First-principles data

According to MN12-L, BaC$_4$Mg [Cmmm] (using the CaMgC$_4$ cell parameters) has a computed E$_g$^dir of 1.478 eV.
At the HSE06 level, ordered FeAl$_{1.5}$Ga$_{0.5}$ [C2] shows a computed E$_g$^dir of 1.124 eV.
At the HSE06 level, MgPbSe$_2$ [P-3m1] shows a computed E$_g$^dir of 1.379 eV and a harmonic average of the effective mass of holes over crystal directions of 0.274 m₀.
According to N12, CdS$_2$Sn [R-3m] has a computed E$_g$^dir of 0.868 eV.
At the B3PW91 level, Br$_2$HY [P6$_3$/mmc] (under biaxial strain of -2.4% in the (0001) plane) shows a computed E$_g$^dir of 5.200 eV.
In the lab, unstrained Cu2MgS4Si (Pmn21) shows a band gap of 3.2 eV (powder, UV/Vis/NIR diffuse reflectance). At the ωB97X level, Cu$_2$MgS$_4$Si [I-42m] (under biaxial strain of +0.75% in the (001) plane) shows a computed E$_g$^dir of 7.734 eV.
At the rev-vdW-DF2 level, Sr2HfSe4 [Pbam] shows a computed E$_g$^dir of 1.069 eV.
According to CAM-B3LYP, ordered HgS$_{0.5}$Se$_{0.5}$ [P-4m2] has a computed E$_g$^dir of 2.374 eV.
At the DD-RSH-CAM level, lithium azide (LiN$_3$) [I4/mcm] shows a computed E$_g$^dir of 6.414 eV.
According to GLLB-SC, Ba$_3$Cl$_3$P [Pm-3m] has a computed E$_g$^dir of 2.462 eV.
According to DD-RSH-CAM, CdF$_6$Pb [R-3] (under biaxial strain of +3% in the (0001) plane) has a computed E$_g$^dir of 7.582 eV.
At the HISS level, scheelite-type calcium tungsten oxide shows a computed E$_g$^dir of 6.707 eV.
According to evGW0@PBEsol, CaO$_6$PbSrZr [R3] (uniaxially strained by -0.8% along [1-100]) has a computed E$_g$^dir of 3.971 eV.
At the HSE06 level, Cs$_4$In$_4$PoTe$_3$ [I4mm] (remark: doubtful: the gap is so narrow that the bands may be crossed or inverted) shows a computed E$_g$^dir of 0.536 eV.
According to HSE06, GaO [Immm] (+4.5% biaxial strain in the (001) plane, other dimensions held) has a computed E$_g$^dir of 2.317 eV.
According to HSE06, CsNbCl6 [R-3] (at 6 GPa) has a computed E$_g$^dir of 3.385 eV.